α-Mg2C3 (100) (10.5 Å film) was studied in LDA, where its theoretical electronic band gap equals 1.24 eV. Within r2SCAN+SOC, KSrSb (10-10) in P63/mmc (10.0 Å film) (remark: doubtful: so small a gap may close between the k-points) is found to have a theoretical electronic band gap of 0.09 eV. The (110) surface of Hf4TiN5 in I4/m (14.9 Å film) was studied in HSE06, where its theoretical electronic band gap equals 0.00 eV. Within HSEsol, KNa2YBr5Cl in P1 is found to have a theoretical electronic band gap of 5.70 eV. Within HSE06, TaAlB (001) in Cmcm (6.2 Å film) is found to have a theoretical electronic band gap of 0.00 eV. Within BEEF-vdW, Ni4CuAl5 (110) in P4/mmm (8.2 Å film) is found to have a theoretical electronic band gap of 0.00 eV. Fe5Si (010) in Cmmm (17.7 Å film) was studied in HSE06, where its theoretical electronic band gap equals 0.00 eV. ordered Mg0.5Hg0.5I (11-20) in R-3m (8.2 Å film) was studied in sX-LDA (remark: doubtful: the cells may differ in a second way, such as a distortion that only some of them made, so their differences needn't come from the stated change), where its theoretical electronic band gap equals 2.29 eV. Within PBEsol, NbVCrCo in I4/mmm is found to have a theoretical electronic band gap of 0.00 eV. K2TeI4 in I4/mmm was studied in DD-r2SCANH, where its theoretical electronic band gap equals 3.14 eV. Na4TlI5 (010) in Immm (13.2 Å film) was studied in r2SCAN+rVV10, where its theoretical electronic band gap equals 3.78 eV. Within r²SCAN, a two-dimensional structure of WSSe in Pmma (1 layer) is found to have a theoretical electronic band gap of 1.77 eV. Experimentally, WSSe (P3m1) has an optical gap of 1.9 eV (film, 1 layer, 0 K, photoluminescence). Within r²SCAN, Si3Ge2Sn (100) in I-4m2 (6.0 Å film, hydrogen-capped) is found to have a theoretical electronic band gap of 1.19 eV. Within r2SCAN+SOC, HfZr5N5 (100) in C2/m (9.6 Å film) is found to have a theoretical electronic band gap of 0.00 eV. Within r²SCAN, a thin film exposing the (11-20) face of ordered Cs0.8K0.2H (about 9 Å thick (on the ordered crystal's own axes), with Li for the outermost Cs) is found to have a theoretical electronic band gap of 3.55 eV. MgY2 in P4/mmm was studied in mBEEF, where its theoretical electronic band gap equals 0.00 eV.